{"formula": "monoclinic YLuSi2O7", "sg": "C2", "xc": "r2SCAN", "cell volume per atom [Å^3/atom]": 12.8}
{"formula": "Pt4Ag", "sg": "I4/m", "case": "on the lattice of Pt4Cu", "xc": "HSE06", "D(E) averaged from about 0.2 eV below to about 0.2 eV above EF [states/eV per atom]": 0.660}
{"formula": "rhombohedral In4NPAs2", "sg": "R3m", "case": "-2% axial strain in the [1-100] direction", "xc": "r2SCAN", "mean ε_trans [%]": 0.629}
{"formula": "tetragonal MgAgCu2", "sg": "P4/mmm", "xc": "PET-OMat-S (machine-learned potential)", "remark": "without LO-TO splitting", "ω_max(Γ) [cm-1]": 275}
{"formula": "monoclinic WN", "sg": "Cm", "xc": "PBEsol", "electrical resistivity at 300 K [micro-ohm cm]": 24.0}
{"formula": "orthorhombic B2NP", "sg": "Pmn21", "case": "at 6 gigapascals", "xc": "r2SCAN", "longest N–X distance (X = first-shell neighbor) [Å]": 1.705, "volumetric strain [%]": -2.483}
{"formula": "hexagonal K2ZrH6", "sg": "P-62m", "xc": "WC", "elastic constant C13 [GPa]": 11.47, "elastic constant C33 [GPa]": 119.5, "elastic constant C44 [GPa]": 17.68, "VRH Poisson's ratio": 0.239, "longitudinal sound speed in the polycrystalline material [km/s]": 5.175, "polycrystalline shear wave velocity [km/s]": 3.032}
{"formula": "Bi2Te3-type In2Te3", "sg": "R-3m", "lab value": "In2Te3 (F-43m): volume 35.18 Å³/atom (diffraction)", "xc": "LDA", "cell volume per atom [Å^3/atom]": 29.3}